According to DFT (r2SCAN), In2Rh2Zr (space group P-3m1) has a second-order elastic constant C11 of 197 GPa, a second-order elastic constant C12 of 112 GPa, a second-order elastic constant C13 of 102 GPa, a second-order elastic constant C33 of 213 GPa, a second-order elastic constant C44 of 46.9 GPa and a second-order elastic constant C14 of 4.0 GPa.
At the DFT (r2SCAN) level, W4ZrY (space group F-43m) shows a CIELAB lightness of 83, an a* coordinate in CIELAB color space of -2, a colour coordinate b* of 0.00 and a C* of 2.
At the DFT (r2SCAN) level, ZnYbF4 (space group P2_1/c) shows a calculated band gap of 0.00 eV.
At the r²SCAN shifted to the HSE06 gap level, GaPdAgO4 (space group Imma) shows a calculated absorption threshold measured from the band-gap energy of 0.52 eV, a direct absorption edge (α = 10 μm⁻¹) of 1.94 eV, a direct contribution to the absorption coefficient at 589 nm of 27 per μm and a limiting efficiency of a 0.5-micrometre-thick solar cell based on the direct absorption spectrum of 18.0 %.
According to DFT (r2SCAN), Zn3Ag3Mg (space group P6_3/m) has a volume per atom of 15.9 Å3/atom.
According to DFT (r2SCAN), Dy2Co2Al (space group Immm) has a volume per atom of 18.5 Å3/atom.
At the r²SCAN+rVV10 level, RbBr2Cl (space group R3m) shows an effective mass of electrons in the (001) plane of 4.6 m0 and an electron m* (∥ c) of 0.47 m0.
At the DFT (r2SCAN) level, Ag2ZnSnS4 (space group I-4) shows a conduction-band effective mass of 0.17 m0.
According to r²SCAN+rVV10, LiHI (space group C2/m) has a mdh* of 12 m0, an effective density of states for holes at room temperature of 1e+21 cm⁻³ and an energy offset between the first and second valence bands of 0.00 eV.
According to DFT (r2SCAN), Rb2Pb2(CO3)3 (space group I213) has a Vzz at the Rb nucleus of -2.00 ×10²¹ V/m², a Rb quadrupolar asymmetry parameter ηQ of 0.00, a magnitude of the Rb quadrupole coupling constant of 6.45 MHz, a frequency of the uppermost Rb NQR line of 3.23 MHz, a Vzz at the Pb nucleus of 5.36 ×10²¹ V/m² and a Pb quadrupolar asymmetry parameter ηQ of 0.00.
According to DFT (r2SCAN), ZnSrF6 (space group P-1) has a magnitude of the Zn quadrupole coupling constant of 16.6 MHz and a frequency of the uppermost Zn NQR line of 4.80 MHz.
According to DFT (r2SCAN), UPdSe3 (space group Pnma) has a mean Pd Bader volume of 17.7 Å3, a mean U Bader volume of 20.2 Å3 and a mean Se Bader volume of 25.1 Å3.
According to hybrid DFT (HSE06), CaW(PO4)2 (space group C2/m) has a calculated band gap of 1.87 eV.
At the r²SCAN+U level, Mn2SiF8 (space group C2/m) shows a Curie-Weiss temperature θCW of -20 K.
At the hybrid DFT (HSE06) level, AuLaGe (space group P6_3mc) shows a calculated band gap of 0.00 eV.
At the r²SCAN + SOC level, Sn2BaO3 (space group C2/c) shows a VB spin splitting of 0.00 meV, a valence-band spin-splitting constant of 0.00 eV Å, a conduction-electron spin splitting of 0.00 meV and a conduction band spin splitting parameter αc of 0.00 eV Å.
At the DFT (r2SCAN) level, V3WMn2 (space group P4/mmm) (remark: may be wrong, to judge by measurements) shows an average spin moment per Mn atom including induced moments of 2.55 Bohr magnetons.
According to r²SCAN+rVV10, NbSe2 (space group P63/mmc) has a second-order elastic constant C11 of 143 GPa, a second-order elastic constant C12 of 41.5 GPa, a second-order elastic constant C13 of 13.4 GPa, a second-order elastic constant C33 of 45.9 GPa and a second-order elastic constant C44 of 15.4 GPa.
At the DFT (r2SCAN) level, In3Cu2Ba (space group P6/mmm) shows a reflectivity (450 nm) of 56 %, a reflectivity (550 nm) of 66 %, a reflectivity (633 nm) of 69 % and a reflectivity (650 nm) of 70 %.
According to DFT (r2SCAN), CuRb5P2 (space group P6_3/mmc) has a bandgap (r2SCAN, SOC not included) of 0.41 eV.
At the DFT (r2SCAN) level, GaAuMg2 (space group Fm-3m) shows a bare conduction-electron plasma energy Ep of 8.86 eV, a lowest plasmon excitation energy of 12.25 eV, a negative of the ratio of the real to the imaginary part of the permittivity at 633 nm of 3.9, an αs (opaque sample) of 11 %, a luminous transmittance T_lum for a 10 nm thin film of 29 % and an avg. Im ε_inter for λ from 800 to 2500 nm of 54.
According to r²SCAN+U, RuMn2Ba3O9 (space group R3m) has a crystal density of 6.34 g/cm3.
At the DFT (r2SCAN) level, HgMg (space group Pm-3m) (remark: metallic, and in good metals electrons carry most of the heat) shows a bulk/shear modulus ratio of 4.44, a longitudinal speed of sound of 2.84 km s⁻¹, a shear-wave speed cs of 1.18 km s⁻¹, a Debye velocity of 1.34 km s⁻¹, a characteristic Debye temperature Θ of 145 K and a minimum phonon thermal conductivity of 0.39 W m-1 K-1.
When CuC4NH3I (P-1) is measured, the band gap is 2.28 eV (powder, diffuse reflectance). According to hybrid DFT (HSE06), CuC4NH3I (space group P-1) has a calculated Eg (direct) of 1.93 eV, a calculated SOC-corrected band gap of 1.79 eV and a calculated Eg^dir (with SOC) of 1.83 eV.